Simulation summary

We ran LDA (VWN) on LiTiRhPb (F-43m) (remark: doubtful) and found that its direction-averaged hole mass mh (harmonic mean) is 0.963 m0.

When ordered SnS1.5Te0.5 (Pm) is calculated with optPBE-vdW, the density of electronic states g(E) within roughly 0.2 eV on either side of the Fermi level is 0.215 states/eV per atom.

We ran WC on TaVSi2SbP (P4mm) (remark: doubtful: it includes the strain energy of another functional's geometry) and found that its TaVSi2Sb2–TaVSi2P2 mixing energy (P4mm endmembers as reference) is 95.78 meV/atom.

We ran PBEsol on LaZn4In (Cmmm) and found that its computed bandgap is 0.00 eV.

When Co2FePd5 (I4/mmm) is calculated with HSE06, the lowest optical phonon frequency at Γ (imaginary shown as negative) is 40.75 cm-1.

We ran PBEsol on BaPb3S4 (Cmmm) and found that its θD^el is 226.1 K.

We ran WC on YTiPt4Al2 (P-6m2) (keeping the YScPt4Al2 lattice) and found that its density of electronic states g(E) within roughly 0.2 eV on either side of the Fermi level is 0.651 states/eV per atom.

When ordered Sc0.25In0.5Al0.25N (Cmmm) is calculated with optB88-vdW (remark: doubtful), the direction-averaged hole mass mh (harmonic mean) is 0.605 m0.

When V2Sn (I4/mmm) is calculated with PBEsol, the θD^el is 427.9 K.

We ran WC on TiFeO3 (R3c) (remark: doubtful: it includes the strain energy of another functional's geometry) and found that its E_form is -2.44 eV/atom. Experimentally, TiFeO3 (ilmenite, R-3) has a formation enthalpy of -1231.9 kJ/mol (298.15 K).

When SnCd5S2Te4 (Cm) (on the lattice of SnGe5S2Te4) is calculated with r²SCAN, the mean nearest-neighbour distance is 2.784 Å and the Cd-site bond length averaged over the 6 nearest neighbours is 3.009 Å.

We ran HSE06 on WPt (Pmma) and found that its lowest optical phonon frequency at Γ (imaginary shown as negative) is 91.61 cm-1.

When LaZrSbO6 (P312) is calculated with r²SCAN (remark: without LO-TO splitting), the top zone-centre optical mode is 658 cm-1.

When In2Ga3As2Sb3 (R3m) is calculated with PBEsol, the elastic constant C44 is 24.44 GPa, the Poisson's ratio (Voigt–Reuss–Hill average) is 0.280, the HV (empirical estimate) is 4.043 GPa, the speed of sound (longitudinal, polycrystalline) is 3.967 km s⁻¹, the speed of sound (shear waves, polycrystal) is 2.194 km s⁻¹ and the θD^el is 238.3 K.

We ran r²SCAN on palladinite (palladium(II) oxide) and found that its cell volume per atom is 12.5 A^3/atom. In the lab, it shows a volume of 12.23 Å³/atom (diffraction).

We ran MS0 on BaCa2Mg6Sb6 (P-31m) (remark: doubtful: it includes the strain energy of another functional's geometry) and found that its E_form is -0.76 eV/atom.

When Cs2HgGeCl6 (Fm-3m) is calculated with PET-MAD-S 1.6 (machine-learned potential), the speed of sound (longitudinal, polycrystalline) is 3.422 km s⁻¹, the speed of sound (shear waves, polycrystal) is 1.780 km s⁻¹ and the θD^el is 191.4 K.

We ran PBEsol on RuPt (P-3m1) (on the lattice of RuNi) and found that its density of electronic states g(E) within roughly 0.2 eV on either side of the Fermi level is 1.069 states/eV per atom, its average Fermi velocity is 4.219 10⁵ m/s, its direction-averaged Drude plasma frequency is 7.760 eV, its intraband plasma frequency ωp (E ∥ ab) is 7.993 eV, its Drude plasma energy ħω_p along the c axis is 7.273 eV and its direction-averaged ρλ is 4.553 10⁻¹⁶ Ω m².

We ran PET-OMat-S (machine-learned potential) on Hg7S2Se2Te3 (R3m) and found that its E_form is -0.13 eV/atom.

When ordered Mg0.25Cd0.75Te0.25S0.5Se0.25 (Pm) is calculated with PBEsol, the conduction-band effective mass is 0.11 m0.

We ran r²SCAN on Mo5Ru3 (P4/mmm) (keeping the Ta5Ru3 lattice) and found that its mean nearest-neighbour distance is 2.710 Å and its average distance from the Mo site to its first coordination shell is 2.919 Å.

We ran HSE06 on TaGeAs (I4mm) and found that its density of electronic states g(E) within roughly 0.2 eV on either side of the Fermi level is 0.324 states/eV per atom, its average Fermi velocity is 8.588 10⁵ m/s, its Hill shear modulus is 109.8 GPa, its aggregate Young's modulus Y (VRH) is 267.8 GPa, its elastic constant C11 is 267.2 GPa and its elastic constant C12 is 128.7 GPa.

We ran PET-OMAD-S (machine-learned potential) on SnCSi6 (P-42m) and found that its cell volume per atom is 18.5 A^3/atom.

When SiC (P-4m2) is calculated with HSE06, the density of electronic states g(E) within roughly 0.2 eV on either side of the Fermi level is 0.194 states/eV per atom.